Q: What does PW91 give for a (111) film of Fe (about 8 Å thick, with Ag for the outermost Fe)?
A: The WF is 4.20 eV.

Task: estimate the DFT (r2SCAN) result for a sheet of ZrSnSe₄.
Answer: WF 6.20 eV

Q: What does DFT (PBE) give for the tetragonal Li₂AgSn₂(001) surface (I4₁/amd) (thickness t = 9.9 Å)?
A: The WF is 3.85 eV.

Task: estimate the DFT (PBEsol) result for the B20 CoGe(001) surface (P2₁3) (thickness t = 4.6 Å).
Answer: WF 4.63 eV

Task: estimate the DFT (PBE) result for the tetragonal RuFe₂Ni(110) surface (P4/mmm) (thickness t = 6.3 Å).
Answer: WF 4.84 eV

Task: estimate the DFT (PBEsol) result for a (11-20) film of CoAg (about 8 Å thick, with palladium in place of the outermost silver).
Answer: WF 4.63 eV

Q: What does DFT (r2SCAN) give for the B19 WIr(100) surface (Pmma) (thickness t = 11.1 Å)?
A: The WF is 5.04 eV.

Q: What does PBE+rVV10L give for a sheet of 1T-TiSe₂ (thickness of 3 layers)?
A: The WF is 5.40 eV.

Task: estimate the BLYP result for a neutral Ge-on-Te antisite (next to 3 Bi and 3 Sb) in a sheet of GeBiSbTe4 (28-atom cell) (remark: doubtful).
Answer: WF 4.50 eV

Task: estimate the r2SCAN+rVV10 result for the CsCl-type BeNi(110) surface (thickness t = 7.3 Å).
Answer: WF 5.24 eV

Q: What does DFT (PBEsol) give for the rhombohedral ordered Zr₀.₅Ti₀.₅C(11-20) surface (R-3m) (thickness t = 4.8 Å)?
A: The WF is 3.70 eV.

Q: What does DFT (PBEsol) give for the orthorhombic Ca₂Pd₂Ge(100) surface (Fdd2) (thickness t = 9.9 Å)?
A: The WF is 3.49 eV.

Task: estimate the DFT (PBE) result for the tetragonal Ru₂Co₃Si₅(110) surface (P4/mmm) (thickness t = 8.1 Å).
Answer: WF 4.65 eV

Task: estimate the DFT (PBEsol) result for the (101) surface of PdPb2 (I4/mcm) (4.4 Å film).
Answer: WF 4.14 eV

Q: What does DFT (PBE) give for the hexagonal TiMoN₂(11-20) surface (P-6m2) (thickness t = 8.6 Å)?
A: The WF is 4.05 eV.

Task: estimate the DFT (PBEsol) result for a (10-10) film of CrSb (about 10 Å thick, with germanium in place of the outermost antimony).
Answer: WF 4.44 eV

Task: estimate the DFT (PBE) result for the 4H-Ag(0001) surface (thickness t = 4.7 Å).
Answer: WF 4.44 eV
In the lab, Ag (fcc, Fm-3m) shows a work function of 4.26 eV.

Task: estimate the DFT (PBEsol) result for the orthorhombic W₂MoSi₆(001) surface (C222) (thickness t = 19.8 Å).
Answer: WF 4.35 eV

Task: estimate the DFT (PBE) result for the (0001) surface of Na3As-type Rb3As (P63/mmc) (10.9 Å film) (remark: doubtful).
Answer: WF 2.00 eV

Q: What does DFT (PBEsol) give for the B19 MoPt(001) surface (thickness t = 19.7 Å)?
A: The WF is 5.24 eV.

Q: What does DFT (r2SCAN) give for a sheet of ordered FeS₀.₅Te₀.₅ (remark: doubtful)?
A: The WF is 4.93 eV.

Task: estimate the DFT (PBEsol) result for the (100) surface of SrCu2O3 (Cmmm) (5.9 Å film).
Answer: WF 4.09 eV

Q: What does PBE+D3(BJ) give for a sheet of monoclinic ordered Zr₀.₅Ti₀.₅Se₂ (P2/m) (thickness 1 layer) (remark: doubtful)?
A: The WF is 5.25 eV.

Q: What does DFT (r2SCAN) give for a neutral vacant Te site (next to 3 P) in a sheet of AsPTe₃ (calculated in a cell of 30 atoms) (remark: doubtful: the k-mesh, or the interpolation on it, may be too coarse)?
A: The WF is 4.00 eV.

Q: What does DFT (PBE) give for the orthorhombic TiAlAs(010) surface (Fdd2) (thickness t = 6.7 Å)?
A: The WF is 3.93 eV.

Q: What does DFT (PBEsol) give for the hexagonal close-packed Lu(0001) surface (thickness t = 16.4 Å)?
A: The WF is 3.44 eV.
As measured, Lu (P63/mmc) has a work function of 3.3 eV (experimental value quoted from Michaelson's 1977 compilation).

Q: What does r2SCAN+rVV10 give for the tetragonal Zr₂Au(100) surface (I4/mmm) (thickness t = 6.6 Å)?
A: The WF is 3.59 eV.

Q: What does DFT (PBEsol) give for the orthorhombic Si₂CGe(100) surface (Pmn2₁) (thickness t = 11.7 Å) (remark: doubtful)?
A: The WF is 4.77 eV.

Q: What does DFT (PBEsol) give for the cubic Au₃Cu(111) surface (Pm-3m) (thickness t = 9.2 Å) (remark: doubtful: the k-mesh, or the interpolation on it, may be too coarse)?
A: The WF is 5.12 eV.

Q: What does DFT (PBE) give for the rhombohedral VTiCN(11-20) surface (R3m) (thickness t = 4.4 Å)?
A: The WF is 3.95 eV.

Task: estimate the RPBE result for the tetragonal WGe₂(110) surface (I4/mmm) (thickness t = 9.4 Å).
Answer: WF 4.07 eV

Q: What does DFT (LDA) give for a sheet of tetragonal SnCuO₂ (P4mm) (thickness of 2 layers) (remark: doubtful)?
A: The WF is 5.13 eV.